First-principles data

Compound & Space group & Case & Method & Remark & Result & expt. \\
\hline
Sc$_{5}$PS$_{4}$ & Immm & - & r2SCAN & - & incompressibility 105 GPa & - \\
Zn$_{2}$Ga$_{2}$O$_{5}$ & R3m & - & HSE06 & - & n-type Fermi surface complexity factor N$_{v}$*K* from HSE06 1; HSE06 electron effective mass along the lightest direction 0.26 m_0; largest principal electron effective mass (HSE06) 0.28 m_0; minimum vertical separation between the two lowest conduction bands near the CBM (HSE06) 1.96 eV; assured electron complexity factor (HSE06) 1; assured electron density-of-states effective mass (HSE06) 0.26 m_0 & - \\
HgZnGe2As4 & I-4 & (103) surface & r2SCAN & - & E$_{surf}$ 0.63 J/m² & - \\
Ag$_{2}$Zn$_{2}$Al & C2/c & (112)-oriented surface & r2SCAN & - & E$_{surf}$ 0.85 J/m² & - \\
CuIn$_{3}$Al$_{8}$Sb$_{12}$ & P1 & (100)-oriented surface & r2SCAN+rVV10 & - & E$_{surf}$ 0.71 J/m² & - \\
AuI & P4$_{2}$/ncm & - & r2SCAN+D4 & - & layer exfoliation energy 13.4 meV/Å² & - \\
In31MoO32 & I4mm & - & r2SCAN & the magnetic order is undecided & maximum atomic magnetic moment μ$_{max}$ 1.52 μ_B; magnetisation μ$_{0M}$ 0.03 T; E(lowest non-FM order) − E(FM) 0.0 meV per magnetic atom & - \\
UFeZn$_{2}$ & P2$_{1}$/m & - & r2SCAN & - & calculated density 10.72 g/cm³; decomposition energy ΔE$_{d}$ (compound minus competing phases) -3 meV/atom; cohesive energy of the solid 3.37 eV atom⁻¹; density of states at the Fermi level 0.37 per eV per atom & - \\
SmRh$_{3}$Si$_{2}$ & P6/mmm & (11-21)-oriented surface & r2SCAN & - & work function φ 4.40 eV & - \\
Ta$_{3}$O$_{2}$ & Aem2 & (010)-oriented surface & r2SCAN & - & E$_{surf}$ 0.75 J/m² & - \\
BaPd$_{2}$Ga & Pnma & (011)-oriented surface & r2SCAN+rVV10 & - & work function φ 1.95 eV & - \\
Cu$_{2}$MgP$_{2}$S$_{6}$ & R3 & - & the study of doping limits (r2SCAN+rVV10, against HSE06's band edges) & - & p-type doping limit relative to the valence band maximum 0.22 eV; n-type Fermi-level pinning position below the conduction band edge 2.11 eV & - \\
Ti$_{4}$Co$_{4}$Ge$_{7}$ & I4/mmm & - & r2SCAN & - & E$_{form}$ -0.44 eV atom⁻¹ & - \\
Ag$_{2}$GeTe$_{3}$ & Cc & treated as non-magnetic & r2SCAN & - & incompressibility 40 GPa & - \\
SbAsSe$_{3}$ & P2$_{1}$/c & (010)-oriented surface & HSE06, as a correction to r2SCAN & - & HSE06-calculated ionization energy (IE) 5.76 eV; HSE06 electron affinity 3.74 eV & - \\
CaPd$_{5}$As$_{2}$ & Immm & - & r2SCAN & - & E$_{form}$ -0.61 eV atom⁻¹ & - \\
β-TeO2 & Pbca & - & HSE06 & - & computed direct band gap 3.32 eV; computed band gap including spin-orbit coupling 3.23 eV & optical gap = 3.7 eV (optical absorption) \\
Te2SeO7 & Pmn21 & Cr on Te's site & r2SCAN+rVV10, against HSE06's band edges & - & donor energy level below the bottom of the conduction band 3.45 eV; energy of the defect's acceptor level (E$_{VBM}$ = 0) 1.38 eV; depth of the defect's deepest level from the nearer band edge 2.17 eV; photon energy ħω_max at the maximum of the defect emission band 0.00 eV; classical capture barrier 0.01 eV & - \\
PrPd2Cu3 & Imm2, orthorhombic & - & r2SCAN & - & E$_{form}$ -0.38 eV atom⁻¹ & - \\
Sr$_{3}$InCrO$_{6}$ & R-3c & - & r2SCAN & - & volume per atom 13.8 A^3/atom & - \\
Gd$_{3}$InO$_{6}$ & R-3 & - & HSE06 & - & computed bandgap 4.97 eV & - \\
Ba$_{2}$CaWO$_{6}$ & I4/m & - & r2SCAN & - & calculated density 6.66 g/cm³; decomposition energy ΔE$_{d}$ (compound minus competing phases) -70 meV/atom; cohesive energy of the solid 6.18 eV atom⁻¹ & - \\
ordered Mg$_{0.25}$Cd$_{0.25}$Zn$_{0.5}$S & I-42m & - & the study of doping limits (r2SCAN, against HSE06's band edges) & - & n-type Fermi-level pinning position below the conduction band edge -0.08 eV; p-type doping limit relative to the valence band maximum 0.08 eV & - \\
Sc$_{5}$Al & Cmcm & - & r2SCAN & the magnetic order is undecided & net magnetization 0.46 μB/atom & - \\